When AlGaScN3 (space group Imm2) is calculated with MACE-MPA-0 (machine-learned potential), the incompressibility is 214 GPa.
We ran MACE-MPA-0 (machine-learned potential) on Sn2CGe (space group P3m1) and found that its incompressibility is 69 GPa.
We ran PET-OMat-S (machine-learned potential) on Si and found that its incompressibility is 86 GPa. In experiments on it, the bulk modulus is 97.8 GPa.
When PbSi2 (space group P3m1) is calculated with r²SCAN, the incompressibility is 59 GPa.
When B2AlN3 (space group I-4m2) is calculated with MACE-MPA-0 (machine-learned potential), the incompressibility is 283 GPa.
When InCu2ScO4 (space group P2/m) is calculated with PBE, the incompressibility is 126 GPa.
We ran WC on Al and found that its incompressibility is 82 GPa. Experimentally, it has a bulk modulus of 76 GPa (fcc).
We ran PET-OMat-S (machine-learned potential) on ordered RuGe0.25Si0.75 (space group R3) and found that its incompressibility is 187 GPa.
We ran PET-OMat-S (machine-learned potential) on w-BN (space group P63mc) and found that its incompressibility is 360 GPa. In the lab, it shows a bulk modulus of 400 GPa (wurtzite, 300 K).
When InBPAs (space group Pmm2) is calculated with PET-OMAD-S (machine-learned potential), the incompressibility is 89 GPa.
We ran PBEsol on PbCaSe2 (space group R-3m) and found that its incompressibility is 53 GPa.
When NiPt2CoSi4 (space group Pm) is calculated with SevenNet-0 (machine-learned potential), the incompressibility is 171 GPa.
We ran PBE on Sc2GaN3 (space group P-3m1) and found that its incompressibility is 202 GPa.
When AlLa2ScO6 (space group R3) is calculated with SevenNet-l3i5 (machine-learned potential), the incompressibility is 112 GPa.
When In4Sb3As (space group P-43m) is calculated with RPBE, the incompressibility is 36 GPa.
We ran PET-OMat-S (machine-learned potential) on naquite (FeSi) and found that its incompressibility is 218 GPa. Experimentally, it has a bulk modulus of 173 GPa (B20, ultrasonic spectroscopy).